First-principles data

PET-OMat-S (machine-learned potential) gives Co3Ir2Si10 (R-3m, no. 166) a second-order elastic constant C44 of 56.22 GPa.

LDA gives a two-dimensional crystal of indium(II) telluride (InTe) (same cell size and shape as InSe) a valence band maximum below the vacuum level of 4.9 eV.

LDA predicts that FeZr2Hf (P4/mmm, no. 123) has a D(E) averaged from about 0.2 eV below to about 0.2 eV above EF of 1.178 states/eV per atom and a mean Fermi velocity ⟨vF⟩ of 3.115 10⁵ m/s.

revPBE predicts that GeSi11 (P-4m2, no. 115) (+3.6% biaxial strain parallel to (001), zero out-of-plane strain) has an average electron effective mass of 0.29 m0.

GFN1-xTB (tight binding) gives MoWS4 (P-6m2, no. 187) (+1.5% (0001) biaxial strain) (remark: doubtful: it relaxed to a cell whose proportions differ from the given one's by over 8%) an average volume per atom of 18 Å3/atom.

PBEsol predicts that Li3AgH8N4 (I-4, no. 82) (-1.5% (001) biaxial strain) has an average electron effective mass of 0.52 m0.

PBEsol predicts that niobium monophosphide (NbP) (I41md, no. 109) (+2% (001) biaxial strain) has an average volume per atom of 16 Å3/atom.

r2SCAN+D3(BJ) predicts that SnF2Br2 (Cmmm, no. 65) (+1.2% (010) biaxial strain) has a longest Sn bond length in the first coordination shell of 2.114 Å and a strain along the (010) plane normal of -0.327 %.

HSE06 predicts that Ga5YN6 (P3m1, no. 156) has a calculated E_gap of 3.0 eV.

LDA predicts that W2Nb2Se5Te3 (P3m1, no. 156) (remark: doubtful: it includes the strain energy of another functional's geometry) has a formation enthalpy of -0.5 eV/atom.

PBE gives GeTi2C2Sn (P3m1, no. 156) an average volume per atom of 17 Å3/atom.

In the lab, TiSi2 (Fddd) at ambient pressure shows a plasma energy of 4.2 eV (Drude fit to optical constants). PBEsol predicts that C54 TiSi2 (Fddd) (at 3 GPa) has a D(E) averaged from about 0.2 eV below to about 0.2 eV above EF of 0.358 states/eV per atom, a directionally averaged bare plasma frequency of 5.194 eV and an orientation-averaged ρλ product of 12.10 10⁻¹⁶ Ω m².